compound; symmetry; system; method; remark; result; expt.
YSc3N2; P63/mmc, no. 194; -1.2% biaxial strain in the (0001) plane; DFT-PBEsol; -; volume 16 Å³ per atom; -
Ag2HgSnSe4; Pmn21; +3% uniaxial strain along [010]; DFT (r2SCAN); -; "lattice constant a 8.356 Å; lattice constant b 7.724 Å; lattice constant c 7.045 Å; density 6.215 g/cm³; mean distance to the nearest neighbour 2.596 Å; shortest distance from Ag to its first shell of neighbours 2.641 Å"; "Ag2HgSnSe4 (Pmn21): a = 8.461, b = 7.34, c = 6.99 Å (diffraction, on the paper's own axes); unstrained Ag2HgSnSe4 (orthorhombic, Pmn21): density = 6.523 g/cm³ (calculated from X-ray data)"
K2Ge2Br4ICl; Pm; -; DD-PBE0; -; computed band gap 4.2 eV; -
PtSrBr6; R-3, no. 148; -; DFT-PBEsol; -; volume 30 Å³ per atom; -
Cu2SrGeTe4; I-42m, no. 121; -; DFT-PBEsol; -; volume 28 Å³ per atom; -
LiTaSe3; Pnma; -; hybrid DFT (HSE06); -; computed smallest direct gap 0.561 eV; -
Al6N2P3Sb; Pm, no. 6; -; OFR2; -; computed band gap 0.0 eV; -
Sn2Ge2SeSTe2; Pm, no. 6; at 2 GPa; hybrid DFT (HSE06); -; computed band gap 0.4 eV; -
CsLi2Cl3; P-4m2; on the lattice of CsLi2Br3; hybrid DFT (HSE06); -; computed band gap 6.1 eV; -
Ag3Co; Pm-3m, no. 221; -; PET-OMat-S (machine-learned potential); -; "longitudinal speed of sound in a polycrystal 3.648 km/s; transverse speed of sound in a polycrystal 1.627 km/s; elastic Debye temperature 215.1 K"; -
InPSTe2; Imm2; at 1 GPa; DFT (r2SCAN); -; volume 27 Å³ per atom; -
Ga3Np; P4/mmm, no. 123; +1.5% uniaxial strain along [110]; hybrid DFT (HSE06); not the ground state; net magnetic moment 0.0 μB per atom; -
cubic cesium lead tribromide; Pm-3m, no. 221; -; hybrid DFT (HSE06); -; volume 42 Å³ per atom; volume = 40.45 Å³/atom (diffraction)
Hf6CN2; P-31m, no. 162; -1.5% biaxial strain in the (10-10) plane; DFT (LDA); -; computed band gap 0.0 eV; -
Zr2GeP3; P-4m2, no. 115; -; DFT (r2SCAN); -; density of states within about 0.2 eV of the Fermi level 0.297 states/eV per atom; -
SnNi6Sr2; C2/m, no. 12; -; WC; -; computed band gap 0.0 eV; -
SiP2O6F2; P-3; -; MS2; -; computed smallest direct gap 7.358 eV; -
HgPbSe2; P3m1, no. 156; -; WC; -; computed band gap 0.4 eV; -
MgGeIn2Ga2O8; Cm, no. 8; -; DFT-PBEsol; -; volume 12 Å³ per atom; -
Pd4AuCuSn4; Pm; +2.4% uniaxial strain along [010]; DFT (r2SCAN); -; volume 19 Å³ per atom; -
BGa3Al3Sb7; R3m, no. 160; -; SevenNet-l3i5 (machine-learned potential); -; formation energy 0.0 eV per atom; -
L12 Cu3Pt; -; +3% uniaxial strain along [110]; MACE-MPA-0 (machine-learned potential); -; volume 13 Å³ per atom; -
ZnHgSTe; R3m, no. 160; -; Stillinger-Weber (force field); -; "elastic constant C44 21.65 GPa; Poisson's ratio (Hill average) 0.336; longitudinal speed of sound in a polycrystal 3.809 km/s; transverse speed of sound in a polycrystal 1.893 km/s; elastic Debye temperature 211.8 K"; -
NiV5Nb6; Immm, no. 71; -; SevenNet-0 (machine-learned potential); -; "shear modulus (Hill average) 33.80 GPa; Young's modulus (Hill average) 95.79 GPa; Poisson's ratio (Hill average) 0.417; longitudinal speed of sound in a polycrystal 5.543 km/s; transverse speed of sound in a polycrystal 2.093 km/s; elastic Debye temperature 282.9 K"; -
FePt (iron platinum); Pm-3m, no. 221; -; PET-OMat-S (machine-learned potential); not the ground state; energy relative to the P4/mmm structure 175.8 meV/atom; -
Pb6SiSe8; F-43m; -; DFT-PBEsol; doubtful; hole mass (harmonic mean over directions) 0.706 m_e; -
Sn2SeSO10; C2; at 1.5 GPa; DFT-PBEsol; -; computed smallest direct gap 2.324 eV; -
Li2RuO3 (lithium ruthenate); C2/c, no. 15; C2 order with 56% unlike pairs; DFT-PBEsol; doubtful; energy relative to the Immm order 3.478 meV/atom; -
CuGdOSe; P4/nmm, no. 129; -; PBEsol+U; -; volume 16 Å³ per atom; -
NiAg3; P4/mmm, no. 123; -; RPA@PBEsol; doubtful: it includes the strain energy of another functional's geometry; formation energy 0.2 eV per atom; -
3R-calcium digermanide; -; -; PBEsol+D3; -; "density of states within about 0.2 eV of the Fermi level 0.198 states/eV per atom; mean Fermi velocity 4.526 10⁵ m/s"; -
YGe2; C2/m; -; optPBE-vdW; -; formation energy -0.5 eV per atom; -